{"formula": "stannite Cu₂HgSnSe₄", "sg": "#121", "case": "-1% biaxial strain in the (001) plane", "measured": "unstrained Cu2HgSnSe4 (I-42m): volume 24.25 Å³/atom (diffraction)", "xc": "GGA-PBEsol", "volume [Å³/atom]": 24.1}
{"formula": "V2CrRuN4", "sg": "P3m1", "case": "-2.4% uniaxial strain along [1-100]", "xc": "GGA-PBEsol", "volume [Å³/atom]": 8.4}
{"formula": "C2Cl3N", "sg": "P21/c", "case": "at 1.5 GPa", "xc": "r2SCAN+D3(BJ)", "volume [Å³/atom]": 18.6}
{"formula": "FeAlGe", "sg": "P42/mmc", "xc": "SevenNet-0 (machine-learned potential)", "volume [Å³/atom]": 14.6}